Ba2HfSe4 (space group I4/mmm) by DD-RSH-CAM -> computed band gap E_g 1.37 eV
orthorhombic CSi (space group Cmmm), +4.5% shear deformation between [010] and [100] by DFT-LDA -> computed band gap E_g 0.00 eV; vs measured: unstrained CSi (4H, P63mc): band gap = 3.27 eV
Ba2Au (space group P-3m1) by vdW-DF2 -> computed band gap E_g 0.00 eV
tetragonal GaKSe2 (space group I4/mcm) by HSE06 hybrid DFT -> computed band gap E_g 3.05 eV
tetragonal GeKO3 (space group P4mm), in the KSnO3 lattice by GGA-PBEsol -> computed band gap E_g 0.00 eV
clinopyroxene GeMgO3 (space group C2/c) by HSE06 hybrid DFT -> computed band gap E_g 4.59 eV; vs measured: GeMgO3 (Pbca): optical gap = 5.68 eV (polycrystal, 295 K, diffuse reflectance)
cubic Ba2CrNbS6 (space group Fm-3m) by HISS (remark: not the ground state) -> computed band gap E_g 0.77 eV
tetragonal Cs2I4Se (space group I4/mmm), -3% (001) biaxial strain by r2SCAN meta-GGA -> computed band gap E_g 1.71 eV
monoclinic C2N2NiSSe (space group Cm), +1.5% [010] uniaxial strain by HISS -> computed band gap E_g 3.10 eV
tetragonal AuV (space group P4/nmm) by TM -> computed band gap E_g 0.00 eV
hexagonal La2O3, +2% axial strain along [1-100] at fixed cross-section by LDA (VWN) -> computed band gap E_g 3.65 eV; vs measured: unstrained La2O3 (P-3m1): band gap = 5.7 eV
rhombohedral CuPSnTe (space group R3m), in the CuSnAsTe lattice by HSE06 hybrid DFT -> computed band gap E_g 0.00 eV